## ZnCdW2O8 (P2, No. 3), +1.6% uniaxial strain along [100]
HSE06@PBE results
calculated band gap: 4.76 eV

## CoIn3 (P42/mnm, No. 136)
DFT-PBE results
DOS near EF (about ±0.4 eV): 0.395 states/eV per atom

## InVN2Cl2 (Cm, No. 8), -3% biaxial strain in the (100) plane
DFT (LDA) results
average volume per atom: 16.8 Å³ per atom

## Sn5Si (P3m1, No. 156)
MS2 results
remark: doubtful
DOS near EF (about ±0.2 eV): 0.041 states/eV per atom

## CdBe3SSe3 (R3m)
HSE06@PBE results
calculated direct band gap: 3.458 eV

## ZnPb3 (Fm-3m, No. 225)
LAK results
DOS near EF (about ±0.2 eV): 0.469 states/eV per atom
average Fermi velocity: 10.43 10⁵ m/s

## PbCdS2 (Cm, No. 8)
DFT (LDA) results
average volume per atom: 22.3 Å³ per atom

## Fe2Ni5 (R-3m, No. 166), +1.5% biaxial strain in the (11-20) plane
DFT-PBEsol results
c-axis length: 43.17 angstrom
mass density: 8.894 g/cm³
mean nearest-neighbor separation: 2.432 angstrom
minimum first-shell coordination distance d_min of Fe: 2.432 angstrom
longest Fe bond length in the first coordination shell: 2.623 angstrom
εzz (z normal to the (11-20) plane): -1.063 %

## Ba2TiOF6 (Cc, No. 9), +3% uniaxial strain along [010]
DFT-PBEsol results
average volume per atom: 15.4 Å³ per atom
observed: unstrained Ba2TiOF6 (Cc): volume 15.49 Å³/atom (diffraction)

## Ta2Nb2CN3 (P3m1)
PET-OMat-S (machine-learned potential) results
average volume per atom: 10.9 Å³ per atom

## YPdBi (F-43m), on the lattice of YNiBi
DFT (LDA) results
Poisson's ratio νH in the Hill approximation: 0.330
polycrystalline longitudinal sound velocity: 4.783 km s⁻¹
transverse wave speed cT in a polycrystalline solid: 2.410 km s⁻¹
Debye temperature (elastic): 290.8 K

## ZrGeSi2O8 (Imm2, No. 44)
DFT-r2SCAN results
average electron effective mass: 0.48 mₑ

## CaPd5 (P6/mmm, No. 191), -0.8% biaxial strain in the (0001) plane
DFT-PBEsol results
average volume per atom: 17.3 Å³ per atom
observed: unstrained CaPd5 (P6/mmm): volume 16.15 Å³/atom (diffraction)

## TaW3Mo2 (Amm2, No. 38)
DFT-r2SCAN results
average volume per atom: 16.2 Å³ per atom

## tetragonal BaNi2As2 (I4/mmm), +2% uniaxial strain along [001]
MACE-MPA-0 (machine-learned potential) results
average volume per atom: 20.3 Å³ per atom

## HfPtSe2Te2 (P2/m, No. 10)
r2SCAN+D3(BJ) results
average volume per atom: 26.7 Å³ per atom

## Zr2Ti4NbN7 (R-3m, No. 166), +1.5% biaxial strain in the (0001) plane, other dimensions held
PET-OMAD-S (machine-learned potential) results
E(ε) − E(0): 7.710 meV per atom
half-trace of the in-plane stress tensor (compression negative): 7.891 GPa

## Ca3Ti2SnO9 (Amm2, No. 38)
DFT-PBE results
average electron effective mass: 1.41 mₑ

## CoCuAl2 (P4/mmm, No. 123), at 2.5 GPa
SCAN results
total magnetic moment per atom: 0.15 Bohr magnetons per atom

## iron platinum (FePt) (Pm-3m, No. 221)
EAM (force field) results
remark: not the ground state
average volume per atom: 12.3 Å³ per atom
observed: FePt (P4/mmm): volume 13.70 Å³/atom (diffraction)

## Ba2SnTiO6 (Fm-3m)
PBE0 results
calculated direct band gap: 5.026 eV

## tungsten disulphide (WS2), nanosheet, +2% biaxial strain in its plane
CHGNet 0.3.0 (machine-learned potential) results
E(ε) − E(0): 6.330 meV per atom
average in-plane stress (tensile positive): 1.269 N/m

## WReSe4 (P21/m, No. 11), at 6 GPa
vdW-DF-cx results
DOS near EF (about ±0.4 eV): 0.307 states/eV per atom

## rutile MgF2 (P42/mnm)
r2SCAN+rVV10 results
calculated band gap: 7.91 eV
observed: band gap 12.4 eV (reflectance)

## AlInCu2 (P2/m, No. 10)
DFT-PBE results
transverse wave speed cT in a polycrystalline solid: 1.661 km s⁻¹
Debye temperature (elastic): 219.9 K

## copper monoselenide (CuSe) (Pmmn, No. 59), on the lattice of CuTe
DFT (LDA) results
DOS near EF (about ±0.2 eV): 0.527 states/eV per atom
average Fermi velocity: 4.886 10⁵ m/s

## Cd2SeTe (R3m, No. 160)
DFT-PBEsol results
lattice parameter a: 4.450 angstrom
c-axis length: 21.80 angstrom
mass density: 5.748 g/cm³
mean nearest-neighbor separation: 2.681 angstrom

## Al2PSb (P4/mmm, No. 123), at 1.5 GPa
DFT-PBE results
calculated band gap: 0.00 eV

## VNi2AlO6 (R3)
DFT-HSE06 results
calculated band gap: 1.77 eV

## Fe5Co3 (Im-3m, No. 229), +1.6% biaxial strain in the (001) plane
SevenNet-l3i5 (machine-learned potential) results
average volume per atom: 10.9 Å³ per atom

## KBaCoO3 (Cmce, No. 64)
PBE+U results
average volume per atom: 17.9 Å³ per atom

## Ti4Al3Ru (Im-3m)
DFT-PBEsol results
average volume per atom: 15.3 Å³ per atom